First-principles data

[DFT (PBEsol)] monoclinic PdSeS (010) in P2_1/c, #14, d_slab = 8.6 Å: mean nearest-neighbor separation = 2.262 Å, slab thickness between the outermost nuclei = 7.722 Å, separation of the closest pair of atoms = 2.067 Å
[DFT (r2SCAN)] face-centered cubic cobalt, Zn_Co, 1/27 substitution (remark: doubtful): energy of substitution = 0.15 eV
[DFT (LDA)] tetragonal LiZrSiAs (100) in P4/nmm, #129, d_slab = 7.3 Å: work function φ = 4.17 eV
[DFT (r2SCAN)] monoclinic MoHfN2O2 (110) in C2/m, #12, d_slab = 3.7 Å: electron affinity χ = 4.25 eV
[vdW-DF-cx] trigonal bismuth bromide in P-31m, #162, freestanding sheet, 2-layer-thick film: E_vac − E_VBM = 7.17 eV
[DFT (PBEsol)] cubic barium fluoride in Fm-3m, #225, Li_i^0, 24-atom supercell: net spin magnetic moment per cell = 1 Bohr magnetons, maximum site-projected spin moment = 0.077 Bohr magnetons
[DFT (LDA)] hexagonal titanium dioxide in P6_3/mmc, #194: calculated E_gap = 3.14 eV [experiment: TiO2 (anatase, I41/amd): band gap = 3.2 eV (bulk value)]
[DFT (PBEsol)] monoclinic sodium lithium aluminum oxide (Na3LiAl4O8) in C2, #5: electron effective mass m* = 0.44 m_e
[DFT (LDA)] trigonal yttrium copper telluride (YCuTe2) in P3m1, #156, (11-20) slab, d_slab = 4.3 Å: E_vac − E_VBM = 5.10 eV
[DFT (PBE)] YPtBi in F-43m, (110) surface, 11.9 Å film (remark: doubtful: the gap is so narrow that the bands may be crossed or inverted): calculated min. direct gap = 0.123 eV
[HSE06@PBE] CdCl2, Sb substituting for Cd in a sheet, 14.3% Sb: electron affinity χ = 3.58 eV
[MACE-MPA-0 (machine-learned potential)] GdFe2Ge2 in I4/mmm, (100) surface, 8.0 Å film: specific surface energy = 1.45 J/m^2
[revPBE] PtNiZn2 in Pmmm, (110) surface, 10.7 Å film: density of states N(E) averaged over approximately EF ± 0.2 eV = 0.383 states/eV per atom
[DFT (LDA)] layered MoLiO2 (11-20) in R-3m, #166, d_slab = 6.9 Å: work function φ = 3.67 eV
[HSE06@PBE] low cristobalite (silica), (001) slab, d_slab = 5.2 Å: E_vac − E_VBM = 9.15 eV [experiment: SiO2 (amorphous): ionisation energy = 9.4 eV]
[PBE0@PBE] tetragonal gallium aluminum nitride (GaAlN2) in P4/mmm, #123, (110) slab, d_slab = 18.6 Å: calculated E_gap = 2.70 eV
[DFT (PBE)] TaWCN in Pmm2, Nb substituting for Ta, 12.5% Nb: density of states N(E) averaged over approximately EF ± 0.4 eV = 0.105 states/eV per atom
[LAK] c-boron arsenide (110), d_slab = 16.9 Å: calculated min. direct gap = 1.984 eV [experiment: bulk BAs (F-43m): smallest direct gap = 4.12 eV (298 K, ellipsometry)]
[HSE06@PBE] MgTe in P63mc: calculated min. direct gap = 3.255 eV [experiment: MgTe (F-43m): band gap = 3.5 eV (quoted in the Experimental column of Table 1)]
[DFT (PBEsol)] tetragonal intermetallic Ag2NiSn (100) in P4/nmm, #129, d_slab = 6.2 Å: work function φ = 4.54 eV
[DFT (PBE)] wurtzite gallium nitride (10-10), d_slab = 11.2 Å: electron affinity χ = 4.20 eV [experiment: electron affinity = 4.06 eV ((10-10) face, scanning tunnelling spectroscopy in vacuum)]
[DFT (PBEsol)] Na2PbO2 in P212121, (010) surface, 13.5 Å film: specific surface energy = 0.73 J/m^2
[DFT (r2SCAN)] FeB-type HfSi in Pnma, (001) surface, 10.4 Å film: mean nearest-neighbor separation = 2.549 Å, slab thickness between the outermost nuclei = 9.454 Å, separation of the closest pair of atoms = 2.404 Å
[PBEsol+D3(BJ)] rhombohedral Al2CS (11-20) in R3m, #160, d_slab = 5.2 Å: electron affinity χ = 4.41 eV